vdW-DF-cx gives K3Cu3Th2S7 [Cmcm, no. 63] a volume of 23.0 Å³/atom. When K3Cu3Th2S7 (Pbcn) is measured, the volume is 23.32 Å³/atom (273 K, diffraction). revPBE gives corundum-type V2O3 [R-3c] an elastic constant C33 of 327 GPa, an elastic constant C44 of 122 GPa and an elastic constant C66 of 81.6 GPa. In the lab, it shows a C33 of 332 GPa (trigonal, single crystal, 293 K, ultrasonic) and a C44 of 80 GPa (trigonal, single crystal, 293 K, ultrasonic). DFT-HSE06 gives orpiment (arsenious sulfide) (remark: it relaxed far from the starting structure) an energy of formation of -0.15 eV/atom. Experimentally, it has a formation enthalpy of -96.2 kJ/mol (orpiment, 298.15 K). revPBE+D3 gives BaMn2As2 [I4/mmm] an energy of formation of -0.67 eV/atom. HSE06 with spin-orbit coupling gives wurtzite BeO [P63mc] (on the r2SCAN structure) a calculated least direct gap of 9.57 eV. As measured, it has a band gap of 10.6 eV (wurtzite). r2SCAN+D3 predicts that Cr23C6 [Fm-3m, no. 225] has a calculated band gap of 0.00 eV. Experiment gives it a band gap of 0 eV (metallic, no gap). DFT-PBEsol predicts that Ta2AlC MAX phase [P63/mmc] has a lattice constant a of 3.067 Å and a lattice constant c of 13.863 Å. Experimentally, Ta2AlC (P63/mmc) has a = 3.07, c = 13.8 Å (MAX phase). DFT-PBEsol gives KTA (KTA) (remark: of the electrons alone, at long wavelengths) a refractive index of 1.95 and a birefringence of 0.131. When it is measured, the size of the birefringence is 0.0863 (at 1064 nm). B3LYP predicts that α-GeTe [R3m] (remark: it relaxed far from the starting structure) has an energy of formation of -0.07 eV/atom. Measurements on it find a formation enthalpy of -7.8 kcal/mol, or -0.169 eV/atom (298 K). vdW-DF-cx gives Cs2MgGe3Se8 [P2_12_12_1, no. 19] a lattice constant a of 7.646 Å, a lattice constant b of 12.486 Å and a lattice constant c of 17.828 Å. Experiment gives it a = 7.663, b = 12.724, c = 17.772 Å (293 K, diffraction, on the paper's own axes). revPBE+D3 predicts that zinc-blende AlAs [F-43m] has a volume of 22.4 Å³/atom. In the lab, it shows a volume of 22.67 Å³/atom (diffraction). DFT-HSE06 gives cubic potassium metaniobate an energy of formation of -2.58 eV/atom. In experiments on KNbO3 (orthorhombic perovskite, Amm2), the formation enthalpy is -1336 kJ/mol (powder, 298 K, oxide melt solution calorimetry with thermochemical cycle). rVV10 predicts that AuCu3-type LaPd3 has a volume of 19.5 Å³/atom. Measurements on it find a volume of 18.85 Å³/atom (diffraction). DFT-HSE06 predicts that NaB15 [Imma, no. 74] has an energy of formation of -0.05 eV/atom. optB88-vdW predicts that NaGe3P3 [Pmc2_1, no. 26] has a calculated band gap of 1.07 eV. Measurements on it find an optical gap of 2.06 eV (at an unstated temperature, by diffuse reflectance). DFT (LDA) gives LiEuPSe4 [Ama2, no. 40] a lattice constant a of 9.530 Å, a lattice constant b of 9.591 Å and a lattice constant c of 7.086 Å. Measurements on LiEuPSe4 (Ama2) find a = 10.559, b = 10.415, c = 6.492 Å (crystal structure refinement, on the paper's own axes). DFT-PBE predicts that CaFe4Sb12 skutterudite has an energy of formation of -0.15 eV/atom. B3LYP predicts that Sm2Mn3Sb4S12 [C2/m] (remark: 4f moments left out) has a spin moment of Mn of 4.36 μB. MS2 gives tetragonal zircon bismuth vanadium tetraoxide a volume of 14.3 Å³/atom. Experimentally, it has a volume of 14.63 Å³/atom (diffraction). LAK gives CsGdHgSe3 [Cmcm, no. 63] a lattice constant a of 4.388 Å, a lattice constant b of 16.160 Å and a lattice constant c of 11.354 Å. As measured, it has a = 4.238, b = 15.73, c = 11.011 Å (153 K, diffraction, on the paper's own axes). RPA gives C15 HfCo2 [Fd-3m, no. 227] (r2SCAN-optimized structure) (remark: from ferromagnetic hcp Co) an energy of formation of -0.26 eV/atom. Experiment gives HfCo2 (Fd-3m) a formation enthalpy of -118.2 kJ/mol, or -0.4084 eV/atom (298 K, direct synthesis calorimetry). MS2 predicts that Pr2Te4O11 [C2/c, no. 15] has a lattice constant a of 12.664 Å, a lattice constant b of 5.260 Å, a lattice constant c of 16.407 Å and a cell angle β of 105.11 degrees. BLYP gives hcp Tc [P63/mmc] a lattice constant a of 2.795 Å and a lattice constant c of 4.454 Å. In experiments on it, a = 2.735, c = 4.391 Å (hexagonal). PBE+D3 gives aluminium antimonide (AlSb) (remark: of the electrons alone, at long wavelengths) a refractive index of 3.41 and a birefringence of 0.000. Experimentally, AlSb (F-43m) has a refractive index of 3.2 (cubic, at 5000 nm). vdW-DF3-opt2 gives pyrite-type ruthenium(IV) sulfide a lattice constant a of 5.629 Å. Experimentally, it has a = 5.6 Å (pyrite, 298 K, X-ray diffraction). DFT-r2SCAN predicts that AgI [F-43m] (on the r2SCAN+D4 structure) (remark: of the electrons alone, at long wavelengths) has a refractive index of 2.16 and a birefringence of 0.000. Measurements on it find a refractive index of 2.22 (sphalerite, at 589 nm). Measurements on AgI (iodyrite, P63mc) find a size of the birefringence of 0.01 (single crystal, at 589 nm). MS2 gives rock-salt KBr [Fm-3m] a bulk modulus of 16 GPa. When it is measured, the bulk modulus is 15 GPa (adiabatic). PBE+D3 gives GdPd [Cmcm, no. 63] a volume of 22.2 Å³/atom. As measured, it has a volume of 22.41 Å³/atom (diffraction). DFT-HSE06 predicts that Tl2Cu2SnS4 [Ibam, no. 72] has an energy of formation of -0.41 eV/atom. PBE+D3 predicts that bismuth copper selenium oxide (BiCuOSe) [P4/nmm, no. 129] has a bulk modulus of 87 GPa. In experiments on BiCuOSe (P4/nmm), the bulk modulus is 83 GPa (powder, synchrotron XRD in diamond anvil cell). optB88-vdW gives foordite (tin niobate) a calculated band gap of 1.92 eV. In experiments on SnNb2O6 (C2/c), the band gap is 2.4 eV. DFT-HSE06 predicts that cubic tricopper nitride has a highest phonon at Γ with LO-TO splitting of 674 cm⁻¹ and a LO phonon at Γ of 674 cm⁻¹.